Q: What does HSEsol give for CsTlWO₄ [Pnma]?
A: The theoretical electronic band gap is 5.02 eV.

Task: estimate the HSE06 with spin-orbit coupling result for La₂PdPtBi₂ [R3m].
Answer: theoretical electronic band gap 0.00 eV

Task: estimate the HSE06 result for CsNaSn₂ [I4₁/acd].
Answer: theoretical electronic band gap 1.21 eV

Q: What does r2SCAN give for LiMnIrSb [F4̄3m]?
A: The theoretical electronic band gap is 0.00 eV.

Q: What does HSE06 give for LuHCl₂ [P6₃/mmc]?
A: The theoretical electronic band gap is 5.38 eV.

Q: What does HSE06 give for Ag₄BaS₃ [P4/mmm]?
A: The theoretical electronic band gap is 0.99 eV.

Task: estimate the HSE06 result for RbCoF₄ [P4/mbm].
Answer: theoretical electronic band gap 4.21 eV

Q: What does HSE06 give for Ga₂SeS [P3̄m1]?
A: The theoretical electronic band gap is 2.14 eV.

Task: estimate the r²SCANh result for BeRuS2 [P3m1].
Answer: theoretical electronic band gap 1.56 eV

Task: estimate the r2SCAN result for YMgAu [P6̄2m].
Answer: theoretical electronic band gap 0.00 eV

Task: estimate the r²SCANh result for TlLaMo₂O₈ [I4̄].
Answer: theoretical electronic band gap 3.08 eV

Task: estimate the HSE06 result for NaAu₃Se₂ [C2/m].
Answer: theoretical electronic band gap 2.46 eV

Q: What does HSE06 give for CdTe₂ [Pa3̄]?
A: The theoretical electronic band gap is 1.07 eV.
As measured, CdTe2 (Pa-3) has a band gap of 1.08 eV (film, indirect gap).

Task: estimate the HSE06 result for Bi₂GeO₅ [Cmc2₁].
Answer: theoretical electronic band gap 3.76 eV
Measurements on Bi2GeO5 (orthorhombic, Cmc21) find an optical gap of 3.35 eV (powder, nanostructure, from absorption edge near 370 nm, nanosheet microflowers, UV-vis diffuse reflectance).

Task: estimate the HSE06 result for stannite Ag₂ZnSnTe₄.
Answer: theoretical electronic band gap 0.42 eV

Task: estimate the r2SCAN result for Mn3Fe8SiS16 [P-4m2].
Answer: theoretical electronic band gap 0.00 eV

Q: What does HSE06 give for TlOF [P63mc]?
A: The theoretical electronic band gap is 1.46 eV.

Task: estimate the r²SCAN+U result for Sr4Mn3O9 [Cm].
Answer: theoretical electronic band gap 1.85 eV

Q: What does r²SCANh give for CdAlPS [Pmm2]?
A: The theoretical electronic band gap is 2.68 eV.

Task: estimate the HSE06 result for Bi₂O₂Se [I4/mmm].
Answer: theoretical electronic band gap 1.13 eV

Q: What does HSE06 give for MgBe₂As₂ [P3̄m1]?
A: The theoretical electronic band gap is 0.95 eV.

Q: What does HSE06 give for La₃AgSnS₇ [P6₃]?
A: The theoretical electronic band gap is 2.96 eV.

Task: estimate the r²SCAN+U+rVV10 result for LiMnRuCl6 [P312].
Answer: theoretical electronic band gap 0.40 eV

Q: What does HSEsol give for RbCuHgTe2 [I-4m2]?
A: The theoretical electronic band gap is 1.13 eV.